First-principles data

We ran r²SCAN on Zr₂PdGa₂ in P4/mbm and found that its cell volume per atom is 18 Å^3/atom. When Ba₂PuO₆ in C2/m is calculated with r²SCAN, the cell volume per atom is 18 Å^3/atom. We ran r2SCAN+U on Ba₂CuMn(P₂O₇)₂ in P1 and found that its cell volume per atom is 13 Å^3/atom. When Sn₆Te₅Se in C2/m is calculated with r2SCAN+rVV10, the cell volume per atom is 31 Å^3/atom. When C₁₇H₁₅BrO₄ in Pc is calculated with r2SCAN+rVV10, the cell volume per atom is 10 Å^3/atom. We ran r2SCAN+rVV10 on ordered Ba₃Sb₁.₅As₀.₅ in P2₁/c and found that its cell volume per atom is 46 Å^3/atom. We ran r²SCAN on V₂Mn₄GeSi in P4/mmm and found that its cell volume per atom is 13 Å^3/atom. When ScAl₂Sn in I4/mmm is calculated with r²SCAN, the cell volume per atom is 19 Å^3/atom. We ran r²SCAN on La₂GaSn₈ in P4/mmm and found that its cell volume per atom is 28 Å^3/atom. We ran r²SCAN on TiFeP in P2₁/m and found that its cell volume per atom is 13 Å^3/atom. When EuHfP₂ in R3̄m is calculated with r²SCAN, the cell volume per atom is 21 Å^3/atom. We ran r²SCAN on MgPd₂In₂ in P3̄m1 and found that its cell volume per atom is 19 Å^3/atom. We ran r2SCAN+rVV10 on C₆H₁₆CdN₂O₁₁ in C2/c and found that its cell volume per atom is 9 Å^3/atom. Experiment gives C6H16CdN2O11 (C2/c) a volume of 9.24 Å³/atom (293 K, diffraction). We ran r2SCAN+U on NaLiMn(CO₃)(PO₄) in P2₁ and found that its cell volume per atom is 12 Å^3/atom. When YFe₃CoB in P6/mmm is calculated with r²SCAN, the cell volume per atom is 13 Å^3/atom. When CsHg₂(NO₃)₂ in P1̄ is calculated with r²SCAN, the cell volume per atom is 20 Å^3/atom.